Calculated properties

Q: What does PBEsol give for Cu3AsSe4 (space group P-43m)?
A: The compression modulus is 73 GPa.

Q: What does PBEsol give for PbCl3 (lead chloride) (space group Fm-3m)?
A: The compression modulus is 28 GPa.

Q: What does MACE-MPA-0 (machine-learned potential) give for the Ba-Ga-Al compound BaGaAl (space group P-6m2)?
A: The compression modulus is 35 GPa.

Q: What does r2SCAN give for Hf3C (hafnium carbide) (space group P6_322)?
A: The compression modulus is 150 GPa.

Q: What does MACE-MPA-0 (machine-learned potential) give for the Pt-Ir-Al-Co compound Pt6Ir4AlCo (space group Amm2) (remark: not the ground state)?
A: The compression modulus is 281 GPa.

Task: estimate the PBEsol result for the Hf-Pt-Au compound Hf2PtAu (space group P2_1/m).
Answer: compression modulus 173 GPa

Task: estimate the MACE-MPA-0+D3(BJ) (machine-learned potential) result for Sn2ZnO3 (tin zinc oxide) (space group Pmn2_1).
Answer: compression modulus 23 GPa

Task: estimate the PBEsol result for CuBSe2 (space group Pna2_1).
Answer: compression modulus 100 GPa

Q: What does PET-MAD-S 1.6 (machine-learned potential) give for Ba2CP2Br2 (space group C2/m)?
A: The compression modulus is 26 GPa.

Task: estimate the MACE-MPA-0+D3(BJ) (machine-learned potential) result for Mg2GeO4 (space group Pbam).
Answer: compression modulus 124 GPa
Experimentally, Mg2GeO4 (Pnma) has a bulk modulus of 120 GPa (Brillouin spectroscopy).

Task: estimate the MACE-MPA-0 (machine-learned potential) result for Cs2NaMnH6 (cesium sodium manganese hydride) (space group P-3m1).
Answer: compression modulus 22 GPa

Q: What does PBEsol give for AlVO4 (space group C2/m)?
A: The compression modulus is 174 GPa.

Task: estimate the PET-MAD-S 1.6 (machine-learned potential) result for Nb2TaV2Al (space group C2/m).
Answer: compression modulus 151 GPa

Q: What does PET-OMat-S (machine-learned potential) give for K6Na6BiSb3 (potassium sodium bismuth antimonide) (space group Cm)?
A: The compression modulus is 14 GPa.

Q: What does PBEsol give for GdAgSi (space group P-62m)?
A: The compression modulus is 96 GPa.

Task: estimate the PET-MAD-S 1.6 (machine-learned potential) result for CsKCd2P2 (cesium potassium cadmium phosphide) (space group P-3m1).
Answer: compression modulus 33 GPa